Calculated properties

We ran PBEsol on cubic CaZrF6 [Fm-3m] (+2.4% biaxial strain in the (001) plane) and found that its volume is 20 Å^3/atom. When Ti4C3N [Pm-3m] is calculated with LDA, the volume is 10 Å^3/atom. We ran r2SCAN on Sn5SeTe4 [R-3m] and found that its volume is 31 Å^3/atom. We ran r²SCAN+rVV10 on Nb2Co3Ni3 [C222] and found that its volume is 12 Å^3/atom. We ran r²SCAN+rVV10 on Ni4TeS3 [Pm] (+1.5% uniaxial strain along [100]) and found that its volume is 17 Å^3/atom. When Pt3Ge2 (Pnma) is measured, the volume is 15.83 Å³/atom (diffraction). We ran HSE06 on Pt3Ge2 [P-3m1] and found that its volume is 17 Å^3/atom. We ran PET-OMAD-S+D3(BJ) (machine-learned potential) on Bi4Te3S3 [Pmn2_1] (remark: doubtful: it relaxed to a cell whose proportions differ from the given one's by over 8%) and found that its volume is 28 Å^3/atom. We ran SevenNet-0+D3(BJ) (machine-learned potential) on In2Ga2S3Se [Cm] ((100)-plane biaxial strain: +2%) and found that its volume is 25 Å^3/atom. We ran PBEsol on Sc4As3Te [Cmmm] and found that its volume is 21 Å^3/atom. Experimentally, V3Ge (Pm-3n) has a volume of 13.65 Å³/atom (diffraction). When Cr3Si-type V3Ge is calculated with SCAN+rVV10, the volume is 13 Å^3/atom. We ran WC on Ca2Mg2AsS2Cl [Imm2] and found that its volume is 22 Å^3/atom. When InAl5P4As2 [P3m1] is calculated with GFN1-xTB (tight binding), the volume is 22 Å^3/atom. When SnGe [P-6m2] (+1.5% uniaxial strain along [0001]) is calculated with r²SCAN+SOC, the volume is 29 Å^3/atom. When AgCuIn2S4 [I-42m] is calculated with SevenNet-l3i5 (machine-learned potential), the volume is 23 Å^3/atom. We ran GFN1-xTB (tight binding) on MoW7 [P4/mmm] and found that its volume is 17 Å^3/atom. We ran r2SCAN on HgZnSe2 [P3m1] and found that its volume is 26 Å^3/atom. When Pb4SSe2Te [Pmm2] is calculated with PBEsol, the volume is 29 Å^3/atom. We ran HISS on CaCu2P [I-4m2] and found that its volume is 19 Å^3/atom. We ran SOGGA on SiGe [Pmm2] and found that its volume is 21 Å^3/atom. Experimentally, unstrained LaNbO4 (C2/c) has a volume of 13.95 Å³/atom (diffraction). When tetragonal lanthanum niobate ((001)-plane biaxial strain: -0.8%) is calculated with HSE06, the volume is 14 Å^3/atom. We ran PBEsol+D3(BJ) on Cs2AlBr5 [P4/mmm] and found that its volume is 35 Å^3/atom. We ran r²SCAN-L on Ag2AuIn [P4/mmm] and found that its volume is 19 Å^3/atom. We ran r²SCANh on GdYO2F2 [C2/m] and found that its volume is 13 Å^3/atom. When TaMo4 [R-3m] is calculated with HSE06, the volume is 16 Å^3/atom. When Ge2S3 [C2/m] is calculated with LDA, the volume is 18 Å^3/atom. We ran r2SCAN on Ti2TaSi3 [P2/m] and found that its volume is 15 Å^3/atom. When In3AlP2Sb2 [P3m1] is calculated with MACE-MPA-0 (machine-learned potential), the volume is 29 Å^3/atom. We ran HSE06 on Sr2AgCd [Amm2] and found that its volume is 35 Å^3/atom. When In3GaN2As2 [Cm] is calculated with r2SCAN, the volume is 20 Å^3/atom. We ran SevenNet-0 (machine-learned potential) on Mg2Mn2SiGe [Imma] (remark: not the ground state) and found that its volume is 16 Å^3/atom. When InAlN2 [P3m1] is calculated with LDA, the volume is 13 Å^3/atom. When Cu2Te2S [C2/m] is calculated with vdW-DF-cx, the volume is 22 Å^3/atom.